{"formula": "orthorhombic titanium sulfide TiS3", "sg": "Cmcm, No. 63", "case": "-0.75% isotropic strain within the (010) plane", "xc": "MGGAC", "theoretical smallest direct gap [eV]": 0.597, "experiment": "unstrained TiS3 (P21/m): band gap = 1.3 eV"}
{"formula": "GaTe", "sg": "R3m", "xc": "rev-vdW-DF2", "remark": "doubtful: the gap is so narrow that the bands may be crossed or inverted", "theoretical smallest direct gap [eV]": 0.354, "experiment": "GaTe (P63/mmc): smallest direct gap = 1.45 eV (film, optical transmission)"}
{"formula": "orthorhombic ScSbO4", "sg": "Cmmm, No. 65", "xc": "DFT (r2SCAN)", "theoretical smallest direct gap [eV]": 2.253}
{"formula": "trigonal AlB2P3", "sg": "P3m1, No. 156", "xc": "HISS", "theoretical smallest direct gap [eV]": 2.639}
{"formula": "rhombohedral Al2B3P4Sb", "sg": "R3m, No. 160", "xc": "hybrid DFT (HSE06)", "theoretical smallest direct gap [eV]": 1.778}
{"formula": "monoclinic Rb2TiBr4I2", "sg": "C2/m, No. 12", "xc": "CAM-B3LYP", "theoretical smallest direct gap [eV]": 5.239}
{"formula": "tetragonal NaCuZnSnSe4", "sg": "I-4, No. 82", "xc": "DFT-PBEsol", "theoretical smallest direct gap [eV]": 0.155}
{"formula": "zinc-blende BeO", "xc": "sX-LDA", "theoretical smallest direct gap [eV]": 9.348, "experiment": "BeO (P63mc): band gap = 10.5 eV"}